Calculated properties

Calculations on Ga8V7SbO24 (C2/m) with r2SCAN+U yield a formation energy of -2.2 eV per atom.
Calculations on Al₇Cu₈MnO₁₆ (C2/m, #12) with B3LYP yield a formation energy of -2.3 eV per atom.
Calculations on LaRu2AsN (Cmcm) with DFT-r2SCAN yield a formation energy of -0.8 eV per atom.
With DFT-r2SCAN, we obtain for LuPtSi (Pnma, #62) a formation energy of -1.3 eV per atom.
Calculations on BaHgO₂ (R3̄m, #166) with r2SCAN+rVV10 yield a formation energy of -1.8 eV per atom.
With r2SCAN+rVV10, we obtain for CrTiTe4 (C2/m) a formation energy of -0.6 eV per atom.
With DFT-r2SCAN, we obtain for Fe5Co4Ge (C2/m) a formation energy of -0.2 eV per atom.
Calculations on Ca2NiCoSi4O12 (C2) with r2SCAN+U yield a formation energy of -2.9 eV per atom.
Calculations on Pd23ZnSb12Te12 (R3) with DFT-r2SCAN yield a formation energy of -0.4 eV per atom.
In the lab, FePd3 (Pm-3m) shows a formation enthalpy of -63.99 kJ/mol (high-temperature direct synthesis calorimetry). With DFT-r2SCAN, we obtain for L12 FePd3 (Pm-3m) a formation energy of -0.2 eV per atom.
Calculations on Ga₂GeN₄Zn (Pmn2₁, #31) with DFT-r2SCAN yield a formation energy of -0.5 eV per atom.
Calculations on Hf2ON2 (P1) with DFT-r2SCAN yield a formation energy of -2.5 eV per atom.
Calculations on Ni₆Pr₃Si₂ (Im3̄m, #229) with DFT-PBEsol yield a formation energy of -0.5 eV per atom.
With DFT-r2SCAN, we obtain for HfSe₂ (Fd3̄m, #227) a formation energy of -1.5 eV per atom.
Calculations on O₂PbSr (P2₁/m, #11) with rev-vdW-DF2 yield a formation energy of -2.0 eV per atom.
With DFT-r2SCAN, we obtain for Al₄Au₅ (Immm, #71) a formation energy of -0.3 eV per atom.
With DFT-r2SCAN, we obtain for Mn13Ge2 (C2/m) a formation energy of -0.1 eV per atom.
Calculations on Ba5Co5O14 (P-3m1) with r2SCAN+rVV10 yield a formation energy of -2.1 eV per atom.
With HSEsol, we obtain for Ba₁₆Se₃₂SiTi₇ (Cm, #8) a formation energy of -1.9 eV per atom.
When HfSi (Pnma) is measured, the formation enthalpy is -142 kJ/mol (298 K). With DFT-r2SCAN, we obtain for FeB-type HfSi (Pnma) a formation energy of -0.9 eV per atom.
When Mo5Si3 (I4/mcm) is measured, the formation enthalpy is -310.2 kJ/mol, or -0.4019 eV/atom (tetragonal). With DFT-r2SCAN, we obtain for tetragonal Mo5Si3 (I4/mcm) a formation energy of -0.4 eV per atom.
With DFT-r2SCAN, we obtain for Ir₂La₆Pt (P3̄1m, #162) a formation energy of -0.7 eV per atom.
With r2SCAN+rVV10, we obtain for AgF₆U (P4₂/mcm, #132) a formation energy of -3.2 eV per atom.
Calculations on Al₂O₇Sb₂Sr (R3̄, #148) with r2SCAN+rVV10 yield a formation energy of -2.6 eV per atom.
Calculations on Ni₃RuSi₄ (Pm, #6) with DFT-r2SCAN yield a formation energy of -0.5 eV per atom.
Calculations on Pt2Ga3 (P-3m1) with DFT-r2SCAN yield a formation energy of -0.6 eV per atom.
With DFT-r2SCAN, we obtain for Ta3Sn (Pm-3n) (no spin) a formation energy of -0.1 eV per atom.
With r2SCAN+rVV10, we obtain for BeCdTe₂ (I4̄2d, #122) a formation energy of -0.5 eV per atom.
Calculations on CHg₁₆Se₂₄Zn₈ (P1, #1) (no spin) with r2SCAN+rVV10 yield a formation energy of -0.3 eV per atom.
Calculations on CdCu₂Zr (Fm3̄m, #225) with DFT-r2SCAN yield a formation energy of -0.2 eV per atom.
With DFT-r2SCAN, we obtain for Cd₄Hg₇ (P6̄m2, #187) a formation energy of 0.0 eV per atom.
With DFT-r2SCAN, we obtain for Y2Cu2Cd (P4/mbm) a formation energy of -0.3 eV per atom.